Within the RPA on the volume (on r²SCAN's orbitals), BaCoSi2 [Pmmn] is found to have a V_0 (RPA) of 20.32 Å³ per atom.
Within the RPA on the volume (on r²SCAN's orbitals), LiZnP [F-43m] is found to have a V_0 (RPA) of 15.62 Å³ per atom. Experimentally, it has a volume of 16.08 Å³/atom (diffraction).
Within the RPA on the volume (on r²SCAN's orbitals), hexagonal CuGaHf [P63/mmc] is found to have a V_0 (RPA) of 15.87 Å³ per atom.
β-GaO(OH) [Pmn21] was studied in the RPA on the volume (on r²SCAN's orbitals), where its V_0 (RPA) equals 7.97 Å³ per atom. Experimentally, GaO(OH) (Pnma) has a volume of 8.22 Å³/atom (293 K, diffraction).
orthorhombic GeSe2Sr [Pmc21] was studied in the RPA on the volume (on r²SCAN's orbitals), where its V_0 (RPA) equals 25.59 Å³ per atom.
orthorhombic Cu2S2SeSn [Cmc21] was studied in the RPA on the volume (on r²SCAN's orbitals), where its V_0 (RPA) equals 20.93 Å³ per atom.
monoclinic MgNaO6WY [P21] was studied in the RPA on the volume (on r²SCAN's orbitals), where its V_0 (RPA) equals 11.42 Å³ per atom.
Within the RPA on the volume (on r²SCAN's orbitals), trigonal Al2Si2Y [P-3m1] is found to have a V_0 (RPA) of 20.03 Å³ per atom. As measured, it has a volume of 20.06 Å³/atom (diffraction).
Within the RPA on the volume (on r²SCAN's orbitals), tetragonal Ag2MgS4Si [I-42m] is found to have a V_0 (RPA) of 21.60 Å³ per atom.